DFT results

PET-OMAD-S (machine-learned potential) run on Ca4NAsTe [Cmcm] finished: volume per atom = 23.9 A^3/atom
LDA (VWN) run on Pt2CuAl [P4/mmm] finished: electronic density of states near the Fermi level (within about 0.2 eV) = 0.186 states/eV per atom, average band velocity magnitude at EF = 5.811 10⁵ m/s
r2SCAN+rVV10 run on VMn2Al [Fm-3m] (remark: doubtful) finished: electronic density of states near the Fermi level (within about 0.2 eV) = 0.397 states/eV per atom, average band velocity magnitude at EF = 4.458 10⁵ m/s, spin polarization P close to the Fermi level = 19.73 %, maximum local spin moment = 3.309 μB [measured: ordered moment = 1.5 μB (L21, for Mn, 298 K, neutron powder diffraction)]
GGA-PBEsol run on cubic perovskite CsHgF3 [Pm-3m], -3.6% biaxial strain in the (111) plane, other dimensions held finished: calculated Eg^dir = 2.987 eV
DD-RSH-CAM run on CsPbIrH6 [P3m1] finished: calculated energy band gap = 3.72 eV
LDA run on ordered Si0.5Sn0.5 [Cm] finished: lowest zone-center optical phonon frequency (negative if imaginary) = 52.78 cm^-1
r²SCAN run on ordered Ga0.5Al0.5N [Cm] finished: lowest zone-center optical phonon frequency (negative if imaginary) = 159.4 cm^-1, average electronic part of the relative permittivity = 4.759, directionally averaged long-wavelength refractive index = 2.182 [measured: Ga0.5Al0.5N (alloy, P63mc): electronic permittivity = 4.4 (film, in the basal plane, infrared ellipsometry)]
GFN1-xTB (tight binding) run on Al5P4As [Imm2] finished: Debye temperature from elastic constants = 447.8 K
LDA run on ScInS2 [R-3m] finished: volume per atom = 21.1 A^3/atom
PET-MAD-S 1.6 (machine-learned potential) run on Ga2SnTe [I-42d] finished: stiffness matrix element C44 = 28.97 GPa, Voigt-Reuss-Hill Poisson ratio ν_VRH = 0.265, aggregate compressional wave velocity VP = 3.620 km/s, transverse wave speed cT in a polycrystalline solid = 2.047 km/s, Debye temperature from elastic constants = 217.8 K
WC run on ordered Cd0.2Mg0.4Zn0.4S0.4Te0.6 [Cm] (remark: doubtful: it includes the strain energy of another functional's geometry) finished: formation energy referenced to the Cm phases of CdZn4S2Te3 and CdMg4S2Te3 = 28.77 meV atom⁻¹
r²SCAN run on white tin (tin), -0.8% biaxial strain parallel to (100) finished: cell length c = 3.179 angstrom, density ρ = 7.208 g/cm^3, mean NN distance = 3.039 angstrom, min. Sn–1NN distance = 3.039 angstrom, longest Sn–neighbour distance in the first coordination sphere = 3.179 angstrom, strain along the (100) plane normal = 0.794 % [measured: unstrained Sn (A5, I41/amd): density = 7.3 g/cm³ (298 K); unstrained Sn (white, I41/amd): a = 5.831, c = 3.176 Å]
GGA-PBEsol run on Sr2AsBr [R-3m] finished: lowest zone-center optical phonon frequency (negative if imaginary) = 66.54 cm^-1, average electronic part of the relative permittivity = 6.061, directionally averaged long-wavelength refractive index = 2.462
PET-OMat-S (machine-learned potential) run on SrTbZn2Ga2 [P-3m1] finished: K0 = 45 GPa
GGA-PBEsol run on NaCaLaH6 [P3] finished: shear modulus (VRH average) = 29.37 GPa, modulus of elasticity (Hill average) = 71.52 GPa, stiffness matrix element C11 = 64.74 GPa, stiffness matrix element C12 = 18.05 GPa, stiffness matrix element C13 = 29.63 GPa
HSE06 run on Lu2RhNi3 [R-3m] (remark: without LO-TO splitting) finished: maximum zone-center phonon frequency (no LO-TO splitting) = 283 cm^-1